## diamond (C)
GFN1-xTB (tight binding) results
calculated widest gap near the Fermi level: 6.040 eV
calculated gap between filled and empty levels: 6.040 eV
experimental value: band gap = 5.5 eV (diamond, bulk)

## Ag<sub>2</sub>Al<sub>2</sub>Se<sub>3</sub>Te (C2), Co replacing Al (CoAl), 25% Co
r2SCAN results
lattice constant a: 12.70 Å
lattice constant b: 5.994 Å
lattice constant c: 6.058 Å
mean distance from the doped site to its 4 nearest neighbours: 2.419 Å
change in volume per atom: -1.522 %

## Y<sub>6</sub>In<sub>2</sub>CO (Fm-3m), neutral interstitial C (C<sub>i</sub>), 30-atom cell, from the pure elements
PET-OMAD-S (machine-learned potential) results
formation energy: 0.7 eV

## V<sub>2</sub>Pt (I4/mmm), (101)-oriented surface, 12.9 Å film
HSE06 results
calculated band gap: 0.0 eV

## MgIn2GeN4 (I-42m)
HSE06 results
calculated widest gap near the Fermi level: 2.005 eV
calculated gap between filled and empty levels: 2.005 eV

## Sc<sub>3</sub>PdGa<sub>5</sub> (P31m), neutral interstitial Ga (Ga<sub>i</sub>), 27-atom cell, from the pure elements
MS0 results
remark: doubtful: it includes the strain energy of another functional's geometry
formation energy: 3.3 eV

## SrVCoP<sub>2</sub> (I-4m2)
HSE06 results
calculated band gap: 0.0 eV

## ScHfRuIr (Imm2)
r2SCAN+SOC results
density of states within about 0.4 eV of the Fermi level: 0.265 states/eV per atom

## BaGaGeH (P3m1), (11-20) surface, 8.6 Å film
PBEsol results
electron affinity: 3.2 eV

## Sc3Sb2S (P-3m1), neutral Sb-on-Sc antisite (next to 6 Sb), 24-atom cell
r2SCAN results
mean outward shift of the defect site's first shell of neighbours: 0.043 Å
largest shift of a host atom: 0.106 Å

## LuScO<sub>3</sub> (P6<sub>3</sub>/mmc), (11-20)-oriented surface, 3.5 Å film
HSE06 results
ionization energy: 6.6 eV

## MoOCl<sub>3</sub> (P2<sub>1</sub>/c), neutral O vacancy (VO), 40-atom cell
r2SCAN+rVV10 results
mean outward shift of the defect site's first shell of neighbours: 0.592 Å
largest shift of a host atom: 0.593 Å

## PdF<sub>5</sub> (C2/c), neutral Pd vacancy (VPd), 36-atom cell, Pd-rich
LDA results
remark: doubtful: it includes the strain energy of another functional's geometry
formation energy: 6.8 eV

## ZrTi<sub>3</sub>N (Pm-3m), neutral Zr vacancy (VZr), 35-atom cell
HSEsol results
density of states within about 0.4 eV of the Fermi level: 0.675 states/eV per atom

## Mg<sub>2</sub>NF (I4<sub>1</sub>/amd), (001)-oriented surface, 7.5 Å film
r2SCAN results
surface energy: 1.0 J/m2

## HfSi<sub>2</sub> (C2/c), Sn replacing Si (SnSi) (next to 4 Hf and 4 Si), 1 in 20
r2SCAN results
lattice constant a: 3.685 Å
lattice constant b: 14.67 Å
lattice constant c: 3.662 Å
mean distance from the doped site to its 8 nearest neighbours: 2.789 Å
change in volume per atom: 1.861 %

## Sr<sub>2</sub>CuO<sub>3</sub> (Immm), Rh replacing Sr (RhSr), 1 in 10
r2SCAN results
remark: doubtful: the cells may be in different spin or electronic states, so their differences needn't come from the stated change
substitution energy: 6.0 eV

## Hf<sub>2</sub>WIrO<sub>8</sub> (Cmm2)
MACE-MPA-0 (machine-learned potential) results
remark: without LO-TO splitting
highest zone-center phonon frequency: 688 cm-1

## Zr3GeO (Cmcm), (110) surface, 13.4 Å film
r2SCAN+D3(BJ) results
surface energy: 2.2 J/m2

## Zr<sub>3</sub>N<sub>4</sub> (R-3m), (11-20)-oriented surface, 8.5 Å film
HISS results
calculated band gap: 2.2 eV
experimental value: bulk Zr3N4 (cubic (c-Zr3N4), I-43d): band gap = 1.6 eV

## Sn<sub>3</sub>Si<sub>3</sub>N<sub>8</sub> (C2), neutral Sn vacancy (VSn) (site 2 of 2), 28-atom cell
LDA results
net spin moment of the cell: 4 μB
largest spin moment on one atom: 0.273 μB

## Mg<sub>2</sub>Ir<sub>5</sub>GaB<sub>2</sub> (P4/mbm), In replacing Ga (InGa), 1 in 4
PBEsol results
substitution energy: 1.4 eV

## WMo<sub>2</sub>Cr (P4mm), (110)-oriented surface, 6.5 Å film
r2SCAN results
density of states within about 0.2 eV of the Fermi level: 0.790 states/eV per atom

## Ca3VN3 (Cmcm), (001) surface, 5.0 Å film
r2SCAN+D3(BJ) results
surface energy: 1.1 J/m2

## Ti<sub>5</sub>Co<sub>3</sub> (P4/mmm), Pd replacing Co (PdCo) (13-fold site), 1 in 12
SOGGA results
remark: doubtful: it includes the strain energy of another functional's geometry
substitution energy: -0.1 eV

## ScRhPtZn (F-43m), (110) surface, 6.6 Å film
PET-MAD-S 1.6 (machine-learned potential) results
surface energy: 1.6 J/m2

## HfTaMn<sub>2</sub> (Fm-3m)
PBEsol results
density of states within about 0.4 eV of the Fermi level: 0.843 states/eV per atom
spin polarisation near the Fermi level: -17.83 %
largest spin moment on one atom: 0.300 μB

## Mg<sub>2</sub>CdZnO<sub>4</sub> (Cmmm)
B3PW91 results
remark: doubtful: it includes the strain energy of another functional's geometry
energy of mixing from Cd3ZnO4 and Mg3ZnO4 in the Cmmm structure: 66.54 meV/atom

## Cs<sub>2</sub>NaTiBr<sub>6</sub> (Fm-3m)
PBEsol results
formation energy: -1.7 eV/atom

## In<sub>3</sub>P<sub>2</sub>As (Pmn2<sub>1</sub>), (100)-oriented surface, 6.3 Å film
r2SCAN+D4+SOC results
remark: doubtful: it includes the strain energy of another functional's geometry
surface energy: 0.8 J/m2

## hexagonal Sb<sub>2</sub>Te (P-3m1), Fe replacing Sb (FeSb) (site 2 of 3), 1 in 24
N12 results
density of states within about 0.4 eV of the Fermi level: 0.289 states/eV per atom
spin polarisation near the Fermi level: -21.45 %
net spin moment of the cell: 3.967 μB
largest spin moment on one atom: 2.995 μB

## alpha-As<sub>2</sub>Te<sub>3</sub>, Mo replacing As (MoAs) (6-fold site), 8.33% Mo
HSE06 results
calculated widest gap near the Fermi level: 0.643 eV
calculated gap between filled and empty levels: 0.643 eV
net spin moment of the cell: 3 μB
largest spin moment on one atom: 2.388 μB
experimental value: undoped As2Te3 (alpha, monoclinic, C2/m): band gap = 0.46 eV